According to DFT-PBEsol, hexagonal NiPtGe (P6₃/mmc) has a lattice parameter a of 4.086 Å, a c of 5.484 Å, a D_calc of 13.67 g/cm^3 and a ⟨d_NN⟩ of 2.482 Å.
According to DFT-PBE, orthorhombic Ga₄PAs₃ (Amm2) (+2.4% uniaxial strain along [100]) has a lattice parameter a of 4.117 Å, a lattice constant b of 8.039 Å, a c of 11.26 Å, a D_calc of 4.766 g/cm^3, a ⟨d_NN⟩ of 2.445 Å and a minimum first-shell distance around P of 2.411 Å.
At the PBE+D3(BJ) level, monoclinic GaIn₃Te₂Se₂ (Cm) (-1.5% uniaxial strain along [100]) shows a lattice parameter a of 17.00 Å, a lattice constant b of 4.108 Å, a c of 7.131 Å, a D_calc of 5.585 g/cm^3, a ⟨d_NN⟩ of 2.651 Å and a minimum first-shell distance around Te of 2.692 Å.
According to DFT-PBEsol, trigonal PbSbAsO₆ (P312) (+1.2% biaxial strain in the (0001) plane) has a lattice parameter a of 5.213 Å, a c of 5.342 Å, a D_calc of 6.603 g/cm^3, a ⟨d_NN⟩ of 1.974 Å, a minimum first-shell distance around Sb of 2.017 Å and a maximum distance from Sb to its first-shell neighbors of 2.017 Å.
According to DFT-PBEsol, Ti2AuCu (P4mm) has a lattice parameter a of 3.189 Å, a c of 5.926 Å, a D_calc of 9.814 g/cm^3 and a ⟨d_NN⟩ of 2.656 Å.
According to DFT-PBE, rutile palladium(IV) oxide (at 4 GPa) has a lattice parameter a of 4.550 Å, a c of 3.193 Å, a D_calc of 6.955 g/cm^3, a ⟨d_NN⟩ of 1.985 Å, a minimum first-shell distance around O of 1.985 Å and a maximum distance from O to its first-shell neighbors of 2.016 Å. Measurements on PdO2 (rutile, P42/mnm) at ambient pressure find a = 4.483, c = 3.101 Å and a density of 7.44 g/cm³ (powder, pycnometric).
According to DFT-PBE, Mg3Mn18Sn7 (R3) has a lattice parameter a of 11.53 Å and a c of 11.43 Å.
According to DFT-PBE, tetragonal Cu₄PtPdCo₂ (P4mm) (at 5 GPa) has a lattice parameter a of 2.663 Å, a c of 13.95 Å, a D_calc of 11.31 g/cm^3, a ⟨d_NN⟩ of 2.528 Å, a minimum first-shell distance around Pd of 2.592 Å and a maximum distance from Pd to its first-shell neighbors of 2.663 Å.
At the DFT-PBEsol level, rhombohedral WMg₆TeO₁₂ (R3̄) shows a lattice parameter a of 8.576 Å, a c of 10.35 Å, a D_calc of 4.909 g/cm^3 and a ⟨d_NN⟩ of 1.953 Å.
At the DFT-PBEsol level, Ti2NiAl5 (P2) (at 8 GPa) shows a lattice parameter a of 4.624 Å, a lattice constant b of 5.443 Å, a c of 4.701 Å, a D_calc of 4.252 g/cm^3, a ⟨d_NN⟩ of 2.614 Å and a minimum first-shell distance around Ti of 2.590 Å.
At the DFT-PBE level, BiTaO4 (Cmc21) (+1.5% uniaxial strain along [100]) shows a lattice parameter a of 4.003 Å, a lattice constant b of 15.43 Å, a c of 5.664 Å, a D_calc of 8.620 g/cm^3, a ⟨d_NN⟩ of 2.041 Å and a minimum first-shell distance around O of 1.895 Å. Experiment gives unstrained BiTaO4 (phase not stated) a density of 9.149 g/cm³ (from XRD lattice parameters).
According to DFT (r2SCAN), ZrTi3N4 (Cmmm) has a lattice parameter a of 6.154 Å, a lattice constant b of 12.29 Å, a c of 4.345 Å, a D_calc of 5.882 g/cm^3, a ⟨d_NN⟩ of 2.139 Å and a minimum first-shell distance around Zr of 2.164 Å.
According to DFT-PBEsol, orthorhombic AuK₂As (Cmcm) (+2% biaxial strain in the (001) plane) has a lattice parameter a of 10.11 Å, a lattice constant b of 7.697 Å, a c of 6.062 Å, a D_calc of 4.929 g/cm^3, a ⟨d_NN⟩ of 2.957 Å and a minimum first-shell distance around Au of 2.500 Å.
According to DFT-PBEsol, trigonal AlGaInN₃ (P3m1) (+1.2% uniaxial strain along [11-20]) has a lattice parameter a of 3.266 Å, a c of 16.05 Å, a D_calc of 5.636 g/cm^3, a ⟨d_NN⟩ of 1.948 Å, a minimum first-shell distance around Ga of 1.923 Å and a maximum distance from Ga to its first-shell neighbors of 1.994 Å.
According to DFT-PBEsol, In3AlN4 (C2/m) (-1% uniaxial strain along [001]) has a lattice parameter a of 10.12 Å, a lattice constant b of 4.564 Å, a c of 8.935 Å, a D_calc of 7.686 g/cm^3, a ⟨d_NN⟩ of 2.147 Å and a minimum first-shell distance around Al of 2.045 Å.
According to PBE+U, tetragonal MoFe₂O₆ (P4₂/mnm) has a lattice parameter a of 4.678 Å and a c of 9.037 Å.
At the DFT (r2SCAN) level, wurtzite AlSb (P63mc) (-0.75% uniaxial strain along [0001]) shows a lattice parameter a of 4.365 Å, a c of 7.130 Å, a D_calc of 4.200 g/cm^3, a ⟨d_NN⟩ of 2.673 Å, a minimum first-shell distance around Sb of 2.673 Å and a maximum distance from Sb to its first-shell neighbors of 2.674 Å. Experiment gives unstrained AlSb (zincblende, F-43m) a density of 4.22 g/cm³.
At the DFT (r2SCAN) level, trigonal Al₅BN₆ (P3m1) shows a lattice parameter a of 3.032 Å, a c of 14.62 Å, a D_calc of 3.278 g/cm^3, a ⟨d_NN⟩ of 1.801 Å, a minimum first-shell distance around N of 1.513 Å and a maximum distance from N to its first-shell neighbors of 1.902 Å.
At the DFT-PBEsol level, InPtZn (Imma) (+2.4% uniaxial strain along [001]) shows a lattice parameter a of 5.079 Å, a lattice constant b of 5.443 Å, a c of 7.320 Å, a D_calc of 12.32 g/cm^3, a ⟨d_NN⟩ of 2.726 Å and a minimum first-shell distance around Pt of 2.610 Å.
According to DFT-PBEsol, tetragonal Sr₅Si₃ (I4/mcm) (+1% biaxial strain in the (001) plane) has a lattice parameter a of 8.053 Å, a c of 15.51 Å, a D_calc of 3.449 g/cm^3, a ⟨d_NN⟩ of 3.068 Å, a minimum first-shell distance around Si of 2.450 Å and a maximum distance from Si to its first-shell neighbors of 3.403 Å. Experiment gives unstrained Sr5Si3 (I4/mcm) a = 8.089, c = 15.733 Å (298 K, diffraction).
According to DFT-PBEsol, gold has a lattice parameter a of 4.081 Å, a D_calc of 19.25 g/cm^3 and a ⟨d_NN⟩ of 2.885 Å. In experiments on Au (Fm-3m), a = 4.079 Å (cubic, 300 K) and the density is 19.3 g/cm³ (native gold).
According to DFT-PBEsol, rhombohedral SnSb₂O₆ (R3) (R3 order with 50% unlike pairs) has a lattice parameter a of 5.641 Å, a c of 14.73 Å, a D_calc of 5.625 g/cm^3 and a ⟨d_NN⟩ of 2.039 Å.
At the PBE+D3(BJ) level, WMo2ReS8 (P-6m2) (-1.2% biaxial strain in the (0001) plane) shows a lattice parameter a of 3.109 Å, a c of 24.17 Å, a D_calc of 6.717 g/cm^3, a ⟨d_NN⟩ of 2.396 Å, a minimum first-shell distance around Mo of 2.392 Å and a maximum distance from Mo to its first-shell neighbors of 2.393 Å.
According to DFT (r2SCAN), trigonal NbTaCN (P3m1) (-1.2% uniaxial strain along [0001]) has a lattice parameter a of 3.005 Å, a c of 5.662 Å, a D_calc of 11.25 g/cm^3, a ⟨d_NN⟩ of 2.231 Å, a minimum first-shell distance around N of 2.244 Å and a maximum distance from N to its first-shell neighbors of 2.256 Å.
At the DFT-PBEsol level, tetragonal NiRuHfSi₂ (I4̄m2) shows a lattice parameter a of 3.784 Å, a c of 9.852 Å, a D_calc of 9.285 g/cm^3 and a ⟨d_NN⟩ of 2.422 Å.
According to DFT-PBE, cubic FeAl₃ (Pm3̄m) (remark: doubtful) has a lattice parameter a of 3.802 Å, a D_calc of 4.132 g/cm^3 and a ⟨d_NN⟩ of 2.689 Å. As measured, FeAl3 (C2/m) has a density of 3.896 g/cm³.
At the DFT-PBEsol level, TlAuNBi (R3m) (at 3 GPa) shows a lattice parameter a of 3.479 Å, a c of 25.09 Å, a D_calc of 11.83 g/cm^3, a ⟨d_NN⟩ of 2.334 Å and an average first-shell bond length around the Bi site of 2.815 Å.
According to DFT-PBE, brookite (titanium(IV) oxide) (-1.5% biaxial strain in the (001) plane) has a lattice parameter a of 5.101 Å, a lattice constant b of 9.125 Å, a c of 5.589 Å, a D_calc of 4.079 g/cm^3, a ⟨d_NN⟩ of 1.877 Å and a minimum first-shell distance around Ti of 1.860 Å. Experimentally, TiO2 (Pbca) has a = 5.145, b = 9.184, c = 5.447 Å (diffraction, on the paper's own axes). Experimentally, unstrained TiO2 (brookite, Pbca) has a density of 4.14 g/cm³.
At the PBE+D3(BJ) level, hexagonal Mo₂S₃Te (P6̄m2) (-1% biaxial strain in the (0001) plane) shows a lattice parameter a of 3.195 Å, a c of 25.09 Å, a D_calc of 6.224 g/cm^3, a ⟨d_NN⟩ of 2.480 Å, a minimum first-shell distance around S of 2.409 Å and a maximum distance from S to its first-shell neighbors of 2.411 Å.
According to rev-vdW-DF2, Pb2InVO6 (Pmm2) has a lattice parameter a of 3.785 Å, a lattice constant b of 7.612 Å, a c of 5.106 Å, a D_calc of 7.632 g/cm^3, a ⟨d_NN⟩ of 1.979 Å and a minimum first-shell distance around O of 1.657 Å.
According to DFT-PBEsol, hexagonal CuAuRb₆O₂ (P6̄m2) (+3.6% biaxial strain in the (0001) plane) has a lattice parameter a of 7.756 Å, a c of 6.849 Å, a D_calc of 3.747 g/cm^3, a ⟨d_NN⟩ of 2.905 Å, a minimum first-shell distance around Cu of 3.883 Å and a maximum distance from Cu to its first-shell neighbors of 4.793 Å.
At the DFT-PBEsol level, Nb2AsP (Cm) shows a lattice parameter a of 11.92 Å, a lattice constant b of 3.383 Å, a c of 10.12 Å, a D_calc of 7.419 g/cm^3, a ⟨d_NN⟩ of 2.537 Å and a conventional unit-cell parameter β of 106.3 deg.